First-principles data

When Ti2IrSi5 (C222) is calculated with TM, the mean atomic volume is 13 Å3/atom.
When Cd2RuZn3 (R-3m) is calculated with optPBE-vdW, the mean atomic volume is 17 Å3/atom.
When zincblende ScN is calculated with rSCAN, the mean atomic volume is 14 Å3/atom. Experiment gives ScN (Fm-3m) a volume of 11.46 Å³/atom (diffraction).
When WNbMo3 (R3m) is calculated with OFR2, the mean atomic volume is 16 Å3/atom.
We ran r²SCAN on SrScPO (Pmc2_1) and found that its mean atomic volume is 24 Å3/atom.
We ran r2SCAN+D3(BJ) on MoVS3Te (P3m1) and found that its mean atomic volume is 19 Å3/atom.
We ran r²SCAN on CaAgIn2 (Cmcm) and found that its mean atomic volume is 24 Å3/atom.
We ran PET-OMAD-S (machine-learned potential) on ZrNb (P4/nmm) and found that its mean atomic volume is 20 Å3/atom.
We ran GFN1-xTB (tight binding) on rhombohedral graphite (C) (R-3m) (-2% uniaxial strain along [11-20]) and found that its mean atomic volume is 8 Å3/atom. Experiment gives unstrained C (R-3m) a volume of 8.74 Å³/atom (diffraction).
When Sr3Sc2O6 (I4/mmm) is calculated with r²SCAN, the mean atomic volume is 15 Å3/atom.
We ran GGA-PBEsol on MgCd3Te4 (P3m1) and found that its mean atomic volume is 34 Å3/atom.
When MgHfPd2 (P4/mmm) is calculated with MACE-MPA-0 (machine-learned potential), the mean atomic volume is 18 Å3/atom.
We ran r²SCAN on Hf2MoIn (Cmmm) and found that its mean atomic volume is 20 Å3/atom.
When rhombohedral KNbO3 (+1% [1-100] uniaxial strain) is calculated with r²SCAN (remark: doubtful: the cells may differ in a second way, such as a distortion that only some of them made, so their differences needn't come from the stated change), the mean atomic volume is 13 Å3/atom. Measurements on unstrained KNbO3 (P4mm) find a volume of 12.98 Å³/atom (diffraction).
When NaTlFe2Te4 (C2) is calculated with PET-OMat-S (machine-learned potential) (remark: doubtful: it relaxed to a cell whose proportions differ from the given one's by over 8%), the mean atomic volume is 31 Å3/atom.
We ran GGA-PBEsol on In2AlBAs4 (Amm2) (at 2 GPa) and found that its mean atomic volume is 22 Å3/atom.
When BeLi2Cl4 (I-42m) is calculated with r²SCAN, the mean atomic volume is 22 Å3/atom.
We ran HSE on ScAl2N3 (P-6m2) and found that its mean atomic volume is 11 Å3/atom.
When Zn2HfSnO6 (R3) is calculated with WC, the mean atomic volume is 11 Å3/atom.
When Nb3Cu (Cmmm) is calculated with GGA-PBEsol, the mean atomic volume is 16 Å3/atom.
When RbLiMgO2 (C2/m) is calculated with HSE, the mean atomic volume is 14 Å3/atom.
We ran GGA-PBEsol on Ba2AlBiO6 (Fm-3m) and found that its mean atomic volume is 13 Å3/atom.
When BeSiB (F-43m) is calculated with vdW-DF2, the mean atomic volume is 10 Å3/atom.
When LaLuO3 (P-6m2) is calculated with r2SCAN+D3(BJ), the mean atomic volume is 20 Å3/atom.